DFT (r2SCAN) predicts that MgMnTe<sub>2</sub> (space group P-4m2, No. 115) has a magnetization M of 0.00 μ_B/atom.
DFT (r2SCAN) predicts that SnAsTe<sub>3</sub> (space group R3m, No. 160) has a shear modulus G of 11 GPa and a Young's modulus E of 30 GPa.
In the lab, Gd4O4Se3 (C2/m) shows a band gap of 1.46 eV (powder, diffuse reflectance). r2SCAN+rVV10 predicts that Gd4O4Se3 (space group Amm2) has a theoretical electronic band gap of 1.55 eV.
DFT (r2SCAN) gives a (101)-oriented HfZr<sub>5</sub>N<sub>5</sub> surface (space group C2/m, No. 12) a surface formation energy of 1.65 J/m2.
DFT (r2SCAN) predicts that InZr<sub>3</sub>N<sub>2</sub> (space group P6<sub>3</sub>/mmc, No. 194) has a magnetization M of 0.00 μ_B/atom.
hybrid DFT (HSE06) predicts that alpha-magnesium pyrovanadate has a theoretical smallest direct band-gap energy E<sub>g</sub>,dir of 4.79 eV.
DFT (r2SCAN) gives a (111)-oriented Zr<sub>6</sub>Co<sub>23</sub> surface (space group Fm-3m, No. 225) a surface formation energy of 2.47 J/m2.
r2SCAN+rVV10 predicts that MgPd3As (space group C2/m) has a magnetization M of 0.00 μ_B/atom.
DFT (r2SCAN) predicts that silicon diphosphate (space group P6<sub>3</sub>/m, No. 176) has an absorption length at 30.4 nm (TDDFT) of 21.6 nm, an absorption length at 58.4 nm (TDDFT) of 6.9 nm, a TDDFT reflectance at 30.4 nm of 0.91 % and a TDDFT reflectance at 58.4 nm of 12.6 %.
DFT (r2SCAN) gives Th3Mn (space group Cmcm) a maximum local magnetic moment of 3.68 μ_B, a μ_0M_s of 0.00 T, a modulus of the electron spin polarization P(E<sub>F</sub>) of 0.00 % and a ferromagnetic stabilization energy relative to the lowest competing magnetic order of -10 meV per magnetic atom.
r2SCAN+U gives a (0001)-oriented Mg<sub>2</sub>Ni<sub>3</sub>O<sub>8</sub> surface (space group R-3m, No. 166) (spin polarisation off) an ionization energy of 4.98 eV.
DFT (r2SCAN) predicts that Nb<sub>3</sub>N<sub>2</sub> (space group R-3c, No. 167) has a Λ<sub>50</sub> at 300 K (phonon BTE, r2SCAN) of 110.8 nm and a four-phonon contribution to the total scattering rate of heat-carrying phonons at 300 K (BTE, r2SCAN) of 11.1 %.
DFT (r2SCAN) gives a (110)-oriented monoclinic monocalcium gallate surface a surface formation energy of 1.18 J/m2.
DFT (PBEsol) predicts that Sc<sub>4</sub>NiGe<sub>8</sub> (space group Pmm2, No. 25) has a crystal density of 6.06 g/cm3, a ΔE vs. competing phases of 20 meV per atom and a total density of states (TDOS) at E<sub>F</sub> of 0.31 per eV per atom.
DFT (r2SCAN) gives ZrSbO4 (space group P-1) a formation energy per atom of -2.55 eV/atom.
r2SCAN+U predicts that AlMoO4 (space group Cmmm) has a formation energy per atom of -2.55 eV/atom.
DFT (r2SCAN) predicts that Mg2In6Sn (space group P-1) has a cell volume per atom of 25.2 A^3/atom.
DFT (r2SCAN) gives a (110)-oriented strontium tetraborate surface (space group Pmn2<sub>1</sub>, No. 31) a surface formation energy of 1.09 J/m2.
r2SCAN+U predicts that nickel orthogermanate (space group Pnma, No. 62) has a crystal density of 5.65 g/cm3 and a ΔE vs. competing phases of 48 meV per atom.
DFT (r2SCAN) predicts that LiTi<sub>3</sub>O<sub>6</sub> (space group C2/m, No. 12) has a crystal density of 3.92 g/cm3, a ΔE vs. competing phases of 12 meV per atom, an energy of cohesion of 6.42 eV/atom and a total density of states (TDOS) at E<sub>F</sub> of 0.22 per eV per atom.
Eliashberg theory (on r2SCAN's linear response, with PBEsol's spin-orbit correction) gives CsTl3Sn (space group Cmcm) a λ<sub>ep</sub>⟨(ħω)²⟩ in r²SCAN, including any correction for spin–orbit coupling of 23 meV² and a r2SCAN logarithmically averaged phonon energy ħω_log, with the spin-orbit coupling correction if any of 5.1 meV.
HSE06, on the structure from r2SCAN+rVV10 gives zircon-type NbBO<sub>4</sub> an optical dielectric constant ε<sub>∞</sub> calculated with HSE06 of 5.04.
r2SCAN+rVV10 gives Ge<sub>2</sub>SiSe<sub>6</sub> (space group C2/c, No. 15) a cell volume per atom of 26.7 A^3/atom.
r2SCAN+rVV10 gives LiY3Te4 (space group R-3m) a spectral width of the transparent region above the lowest plasmon frequency of 0.09 eV, a hyperbolic bandwidth of 0.42 eV, a chroma C* of 16, a CIE 1976 lightness (L*) of 50, an a* (+ red, − green) of 1 and a b* component in CIE L*a*b* color space of -16.